First-principles data

Within DFT-r2SCAN, HfVF6 [R-3] is found to have a bulk modulus of 7 GPa.

Within r2SCAN+rVV10, dicesium trisulfide (Cs2S3) [Cmc21] is found to have a net moment of 0.0 μB/atom.

Within DFT-PBE, CaFeOS [P63mc] is found to have a largest atomic moment of 2.67 μB, a magnetisation of 0.00 T, a size of the spin polarisation at Fermi level of 0.0 % and a lead of parallel spins over the best other order of -114 meV per magnetic atom.

WMoO6 [P3] was studied in DFT-r2SCAN, where its energy of formation equals -2.2 eV/atom.

Within HSEsol, Li4BaSrTe4 [P-3m1] is found to have a volume of 29 Å³/atom.

Within DFT-r2SCAN, Mn4Ni5Sb4 [P-43m] is found to have an energy of formation of -0.3 eV/atom.

Within r2SCAN+U+rVV10, MnTaBr6 [Pnnm] (remark: the magnetic order is undecided) is found to have a net moment of 0.5 μB/atom.

Within r2SCAN+rVV10, Tl2Pt3Se4 [Cmmm] is found to have a volume of 23 Å³/atom.

Sr4Mn3O9 [P-6] was studied in r2SCAN+U, where its volume equals 14 Å³/atom.

Within r2SCAN+U+rVV10, NiMn12Cl20F6 [P-3] is found to have a largest atomic moment of 4.24 μB, a magnetisation of 0.82 T and a lead of parallel spins over the best other order of -10 meV per magnetic atom.

CrClF2 [P42/mnm] (element: Cr) was studied in r2SCAN+U+V (U and V by linear response), where its largest moment of an atom by r2SCAN+U+V equals 2.48 μB.

CsCaBi [P4/nmm] was studied in DFT-r2SCAN, where its energy of formation equals -0.9 eV/atom.

Li4Mg3B2 [P-6m2] (no spin) was studied in DFT-r2SCAN, where its energy of formation equals -0.1 eV/atom.

LaY2N3 [I4/mmm] was studied in DFT-HSE06, where its calculated least direct gap equals 0.51 eV.

RbTlSn2F6 [P1] was studied in DFT-HSE06, where its calculated band gap equals 4.3 eV.

Within DFT-r2SCAN, Li2ThTc2O7 [I4/mmm] is found to have an energy of formation of -2.3 eV/atom.

La2MgMoO6 [P-1] was studied in r2SCAN+U, where its shear modulus equals 65 GPa and its Young's modulus equals 172 GPa.

Rb2AgAuI6 [I4/mmm] was studied in r2SCAN+rVV10, where its density equals 5.18 g/cm³, its energy above competing phases equals 15 meV/atom and its cohesive energy equals 2.51 eV/atom.

BaLaCrO4 [Cmc21] was studied in r2SCAN+U, where its density equals 6.56 g/cm³ and its energy above competing phases equals 20 meV/atom.

As measured, Bi (R-3m) has a volume of 35.38 Å³/atom (diffraction). rhombohedral bismuth [R-3m] was studied in DFT-PBE, where its volume equals 37 Å³/atom.

ScHS2 [Cmc21] was studied in r2SCAN+rVV10, where its energy of formation equals -1.4 eV/atom.

iron(II) molybdate (FeMoO4) [Cmmm] (double counting: following, kelvin: 600) was studied in PBEsol+DMFT at 600 K, paramagnetic, where its paramagnet's largest lasting local moment along one axis by DMFT equals 4.6 μB and its largest instantaneous local moment along one axis by DMFT equals 4.68 μB.

KCuZnSe2 [I-4m2] was studied in DFT-PBE, where its net moment equals 0.0 μB/atom.

Within DFT-r2SCAN, LiLa2IrO6 [P21/c] is found to have an energy of formation of -2.6 eV/atom.

Sc2MnCo2Ni [C2/m] was studied in DFT-r2SCAN, where its energy of formation equals -0.3 eV/atom.

CoNi2B2 [C2/m] was studied in DFT-r2SCAN, where its volume equals 8 Å³/atom.

Li3NiFe3O8 [R-3m] was studied in r2SCAN+U, where its largest atomic moment equals 3.99 μB, its magnetisation equals 0.00 T and its lead of parallel spins over the best other order equals -3 meV per magnetic atom.

Within DFT-r2SCAN, NaCoGeO4 [P2/m] is found to have a shear modulus of 60 GPa and a Young's modulus of 151 GPa.

Within DFT-PBE, Rb2NaGaBi2 [Ibam] is found to have a density of 4.91 g/cm³, an energy above competing phases of -36 meV/atom and a cohesive energy of 2.08 eV/atom.

Within DFT-r2SCAN, ScNi4Be [P6/mmm] is found to have a shear modulus of 80 GPa and a Young's modulus of 207 GPa.

Within r2SCAN+rVV10, K2AgVSe4 [Fddd] is found to have an energy of formation of -1.0 eV/atom.

CsFeNiSb2 [Pmma] was studied in DFT-r2SCAN, where its volume equals 28 Å³/atom.